RuSr3O6 (space group C2/m, #12) was studied in DFT (r2SCAN), where its lattice constant a equals 10.01 Å, its lattice constant b equals 5.875 Å, its lattice constant c equals 5.998 Å, its density equals 5.193 g/cm³, its mean distance to the nearest neighbour equals 2.090 Å and its β of the conventional cell equals 123.5 °.
Within hybrid DFT (HSE06), NaHSe (space group P2_1/m, #11) is found to have a lattice constant a of 4.109 Å, a lattice constant b of 4.705 Å, a lattice constant c of 6.209 Å, a density of 2.895 g/cm³, a mean distance to the nearest neighbour of 1.888 Å and a β of the conventional cell of 100.2 °.
Cu2Fe3Ir3 (space group Cmmm, #65) (biaxially strained by -3.6% in the (001) plane) was studied in DFT-PBEsol, where its lattice constant a equals 6.843 Å, its lattice constant b equals 7.260 Å, its lattice constant c equals 3.870 Å, its density equals 15.05 g/cm³, its mean distance to the nearest neighbour equals 2.470 Å and its shortest distance from Cu to its first shell of neighbours equals 2.494 Å.
Within DFT (r2SCAN), Ni7Fe6Pt (space group P4/mmm, #123) (under 6 GPa pressure) is found to have a lattice constant a of 2.527 Å, a lattice constant c of 24.54 Å, a density of 9.974 g/cm³, a mean distance to the nearest neighbour of 2.485 Å, a shortest distance from Fe to its first shell of neighbours of 2.480 Å and a longest distance from Fe to its first shell of neighbours of 2.527 Å.
Within hybrid DFT (HSE06), GaNa3I4 (space group I4/mmm, #139) (+1.5% uniaxial strain parallel to [110]) is found to have a lattice constant a of 6.567 Å, a lattice constant c of 13.07 Å, a density of 3.810 g/cm³, a mean distance to the nearest neighbour of 3.247 Å, a shortest distance from Na to its first shell of neighbours of 3.209 Å and a longest distance from Na to its first shell of neighbours of 3.284 Å.
Within DFT (r2SCAN), Pd2AlSn (space group P21/c) (-2.4% uniaxial strain along [001]) is found to have a lattice constant a of 7.103 Å, a lattice constant b of 6.677 Å, a lattice constant c of 5.828 Å, a density of 8.616 g/cm³, a mean distance to the nearest neighbour of 2.551 Å and a shortest distance from Al to its first shell of neighbours of 2.505 Å.
Within hybrid DFT (HSE06), PbSrGe2O6 (space group Fm-3m, #225) (-0.75% uniaxial strain parallel to [111]) is found to have a lattice constant a of 7.623 Å, a density of 8.038 g/cm³, a mean distance to the nearest neighbour of 2.062 Å, a shortest distance from O to its first shell of neighbours of 1.906 Å, a longest distance from O to its first shell of neighbours of 1.906 Å and a mean transverse strain of 0.136 %.
Within hybrid DFT (HSE06), ordered Ga0.2Al0.8P0.4As0.6 (space group I-4m2, #119) is found to have a lattice constant a of 3.952 Å, a lattice constant c of 27.95 Å, a density of 3.534 g/cm³ and a mean distance to the nearest neighbour of 2.414 Å.
Ni2ZrP2 (space group I4/mmm, #139) was studied in DFT (r2SCAN), where its lattice constant a equals 3.693 Å, its lattice constant c equals 9.437 Å, its density equals 6.979 g/cm³ and its mean distance to the nearest neighbour equals 2.348 Å.
Within DFT (r2SCAN), ZnCoSc (space group Imma, #74) (biaxially strained by -1% in the (100) plane) is found to have a lattice constant a of 5.064 Å, a lattice constant b of 5.116 Å, a lattice constant c of 6.702 Å, a density of 6.475 g/cm³, a mean distance to the nearest neighbour of 2.551 Å and a shortest distance from Co to its first shell of neighbours of 2.459 Å.
Within DFT-PBEsol, Sn2InNi3 (space group P6/mmm, #191) is found to have a lattice constant a of 5.253 Å, a lattice constant c of 4.215 Å, a density of 8.710 g/cm³ and a mean distance to the nearest neighbour of 2.601 Å.
Within DFT (r2SCAN), CdV4O10 (space group Amm2, #38) (+1.5% uniaxial strain parallel to [001]) is found to have a lattice constant a of 11.28 Å, a lattice constant b of 3.600 Å, a lattice constant c of 10.99 Å, a density of 3.543 g/cm³, a mean distance to the nearest neighbour of 1.759 Å and a shortest distance from Cd to its first shell of neighbours of 2.213 Å.
Within DFT (r2SCAN), Y5N (space group R-3m) (-0.75% uniaxial strain along [1-100]) is found to have a lattice constant a of 3.521 Å, a lattice constant c of 44.77 Å, a density of 4.728 g/cm³, a mean distance to the nearest neighbour of 2.973 Å, a shortest distance from Y to its first shell of neighbours of 2.425 Å and a longest distance from Y to its first shell of neighbours of 3.782 Å.
Within hybrid DFT (HSE06), CsCrP2S7 (space group C2) is found to have a lattice constant a of 8.611 Å, a lattice constant b of 9.718 Å, a lattice constant c of 7.150 Å, a density of 2.633 g/cm³, a mean distance to the nearest neighbour of 2.211 Å and a β of the conventional cell of 96.57 °. In experiments on it, a = 8.587, b = 9.546, c = 6.75 Å (single crystal, 290 K, single-crystal X-ray diffraction, on the paper's own axes).
Within DFT (r2SCAN), SnCd2SSe2 (space group P-3m1, #164) is found to have a lattice constant a of 4.051 Å, a lattice constant c of 9.915 Å, a density of 6.288 g/cm³ and a mean distance to the nearest neighbour of 2.835 Å.
Within DFT (r2SCAN), InGaMgO4 (space group R3m) (+0.8% biaxial strain in the (0001) plane) is found to have a lattice constant a of 3.370 Å, a lattice constant c of 25.09 Å, a density of 5.508 g/cm³, a mean distance to the nearest neighbour of 1.987 Å, a shortest distance from O to its first shell of neighbours of 1.920 Å and a longest distance from O to its first shell of neighbours of 2.195 Å.
Within DFT (r2SCAN), W3VO8 (space group Immm, #71) is found to have a lattice constant a of 5.542 Å, a lattice constant b of 6.853 Å, a lattice constant c of 6.862 Å, a density of 9.308 g/cm³ and a mean distance to the nearest neighbour of 1.958 Å.
FeNi2Te4 (space group C2/m) (-1% biaxial strain in the (100) plane) was studied in DFT-PBEsol, where its lattice constant a equals 12.30 Å, its lattice constant b equals 3.831 Å, its lattice constant c equals 6.526 Å, its density equals 8.538 g/cm³, its mean distance to the nearest neighbour equals 2.539 Å and its shortest distance from Ni to its first shell of neighbours equals 2.533 Å.
Ni3Ti5 (space group P4/mmm, #123) was studied in DFT (r2SCAN), where its lattice constant a equals 2.976 Å, its lattice constant c equals 12.88 Å, its density equals 6.047 g/cm³, its mean distance to the nearest neighbour equals 2.598 Å, its shortest distance from Ti to its first shell of neighbours equals 2.549 Å and its longest distance from Ti to its first shell of neighbours equals 3.375 Å.
AlIrO4 (space group I4_1md, #109) (+1% uniaxial strain parallel to [110]) was studied in DFT (r2SCAN), where its lattice constant a equals 6.282 Å, its lattice constant c equals 5.972 Å, its density equals 7.983 g/cm³, its mean distance to the nearest neighbour equals 1.891 Å, its shortest distance from Ir to its first shell of neighbours equals 1.922 Å and its longest distance from Ir to its first shell of neighbours equals 1.980 Å.
Within DFT-PBEsol, Ga2CrSb2 (space group Ibam, #72) is found to have a lattice constant a of 5.911 Å, a lattice constant b of 11.66 Å, a lattice constant c of 5.826 Å, a density of 7.194 g/cm³ and a mean distance to the nearest neighbour of 2.643 Å.
SnPbS2 (space group Amm2, #38) (biaxially strained by +1% in the (001) plane) was studied in r2SCAN+rVV10, where its lattice constant a equals 4.188 Å, its lattice constant b equals 4.142 Å, its lattice constant c equals 11.60 Å, its density equals 6.438 g/cm³, its mean distance to the nearest neighbour equals 2.626 Å and its shortest distance from S to its first shell of neighbours equals 2.521 Å. In the lab, unstrained SnPbS2 (teallite, Pnma) shows a density of 6.501 g/cm³.
ZnSc3O (space group Cmcm, #63) was studied in DFT (r2SCAN), where its lattice constant a equals 3.327 Å, its lattice constant b equals 11.44 Å, its lattice constant c equals 8.725 Å, its density equals 4.324 g/cm³ and its mean distance to the nearest neighbour equals 2.357 Å.
Within DFT (r2SCAN), IrLaBa2O6 (space group C2/m, #12) (biaxially strained by -1% in the (001) plane) is found to have a lattice constant a of 10.38 Å, a lattice constant b of 5.976 Å, a lattice constant c of 6.143 Å, a density of 7.441 g/cm³, a mean distance to the nearest neighbour of 2.178 Å and a shortest distance from O to its first shell of neighbours of 1.971 Å.
Within DFT (r2SCAN), V4W5 (space group I4/mmm) is found to have a lattice constant a of 9.245 Å, a lattice constant c of 3.095 Å, a density of 14.10 g/cm³ and a mean distance to the nearest neighbour of 2.655 Å.
Within DFT (r2SCAN), Ga2ZnV (space group I-4m2, #119) (+2.4% uniaxial strain parallel to [001]) is found to have a lattice constant a of 3.630 Å, a lattice constant c of 8.803 Å, a density of 7.323 g/cm³, a mean distance to the nearest neighbour of 2.567 Å, a shortest distance from Zn to its first shell of neighbours of 2.567 Å and a longest distance from Zn to its first shell of neighbours of 2.853 Å.
Nb5Si3 (space group I4/mcm, #140) (under 4 GPa pressure) was studied in DFT (r2SCAN), where its lattice constant a equals 6.546 Å, its lattice constant c equals 11.80 Å, its density equals 7.207 g/cm³, its mean distance to the nearest neighbour equals 2.550 Å, its shortest distance from Nb to its first shell of neighbours equals 2.573 Å and its longest distance from Nb to its first shell of neighbours equals 3.230 Å. As measured, Nb5Si3 (α, Cr5B3 type, I4/mcm) at ambient pressure has a density of 7.104 g/cm³ (from lattice parameters). As measured, Nb5Si3 (α, tetragonal, Cr5B3 type, I4/mcm) at ambient pressure has a = 6.57, c = 11.884 Å.
Within DFT (r2SCAN), ordered Sr0.2Ca0.8Ag (space group P4/mmm, #123) (biaxially strained by +1% in the (001) plane) is found to have a lattice constant a of 3.789 Å, a lattice constant c of 18.33 Å, a density of 4.967 g/cm³, a mean distance to the nearest neighbour of 3.217 Å, a shortest distance from Sr to its first shell of neighbours of 3.404 Å and a longest distance from Sr to its first shell of neighbours of 3.792 Å.
NbTi2SiGe5 (space group C2, #5) (under 4 GPa pressure) was studied in DFT (r2SCAN), where its lattice constant a equals 4.857 Å, its lattice constant b equals 8.391 Å, its lattice constant c equals 6.706 Å, its density equals 7.046 g/cm³, its mean distance to the nearest neighbour equals 2.621 Å and its shortest distance from Ge to its first shell of neighbours equals 2.598 Å.
Si3Ge6C (space group R3m) (-1% uniaxial strain along [0001]) was studied in DFT (r2SCAN), where its lattice constant a equals 3.832 Å, its lattice constant c equals 46.41 Å, its density equals 4.492 g/cm³, its mean distance to the nearest neighbour equals 2.265 Å, its shortest distance from Ge to its first shell of neighbours equals 2.286 Å and its longest distance from Ge to its first shell of neighbours equals 2.438 Å.
BiSnAu (space group I4mm, #107) was studied in r2SCAN+rVV10 (remark: doubtful: the k-mesh, or the interpolation on it, may be too coarse), where its lattice constant a equals 3.423 Å, its lattice constant c equals 12.69 Å and its mean distance from the Au site to its 12 nearest neighbours equals 3.163 Å.
Within DFT (r2SCAN), Ni2La3S6 (space group I4/mmm, #139) (biaxially strained by -2.4% in the (001) plane) is found to have a lattice constant a of 4.527 Å, a lattice constant c of 22.80 Å, a density of 5.164 g/cm³, a mean distance to the nearest neighbour of 2.529 Å, a shortest distance from Ni to its first shell of neighbours of 2.295 Å and a longest distance from Ni to its first shell of neighbours of 2.295 Å.